When La$_2$Mo$_3$S$_{12}$ (#113) is calculated with PBE0, the PBE0 band gap is 2.38 eV. We ran PBEsol on nickeline (NiAs) and found that its volume per atom is 13.9 Å^3/atom. As measured, it has a volume of 14.07 Å³/atom (diffraction). When dolomite-type BaSn(BO$_3$)$_2$ is calculated with HSE06 with spin-orbit coupling where it matters, over all directions, the average electron effective mass is 0.68 m0. We ran r2SCAN on Mo$_6$Os$_7$Pt$_2$N$_3$ (#8) and found that its theoretical electronic band gap is 0.00 eV. We ran r2SCAN+rVV10 on PbHg$_{10}$Ge$_4$Te$_{20}$ (#82) and found that its density is 7.25 g/cm³, its decomposition energy (negative if stable) is 26 meV per atom and its crystal binding energy relative to isolated atoms is 2.32 eV atom⁻¹. We ran r2SCAN on LiSrGaAl$_2$N$_4$ (#2) and found that its formation energy per atom is -1.14 eV atom⁻¹. When Ga$_6$SbIO$_{14}$F$_2$ (#12) is calculated with optB86b-vdW, the formation energy per atom is -1.67 eV atom⁻¹. When a Li substitutional on Mg (Li$_{Mg}$) in Mg$_2$CdTe$_3$ (#9) is calculated with r2SCAN+rVV10, against HSE06's band edges, the dopant acceptor ionisation energy from the valence-band edge is 0.50 eV and the ionisation energy of the defect's deepest level with respect to the closer band edge is 0.50 eV. When Zr$_{10}$C$_9$ (#15) is calculated with r2SCAN, the magnetization M is 0.00 μ_B/atom. When TiSiN$_2$ (#51) is calculated with r2SCAN, the volume per atom is 9.7 Å^3/atom. We ran r2SCAN on a (31$\bar{1}$) slab of W$_4$IrB$_4$ (#12) and found that its work function is 4.88 eV. We ran r2SCAN on Tm6Ni3Zn2 (Imm2) (remark: 4f moments left out; the magnetic order is undecided) and found that its magnetization M is 0.03 μ_B/atom. When FeVW$_6$Se$_{16}$ (#38) is calculated with r2SCAN, the volume per atom is 21.7 Å^3/atom. We ran r2SCANh on RaCa7W7MoO32 (C2) and found that its theoretical electronic band gap is 5.12 eV. We ran r2SCAN+rVV10 on Ca4Ag4Bi4Ge4(OH)3Se14Cl (P-1) and found that its density is 6.04 g/cm³, its decomposition energy (negative if stable) is 70 meV per atom and its crystal binding energy relative to isolated atoms is 3.69 eV atom⁻¹. We ran r2SCAN+rVV10 on Ca$_2$CuH$_5$ (#40) and found that its magnetization M is 0.00 μ_B/atom.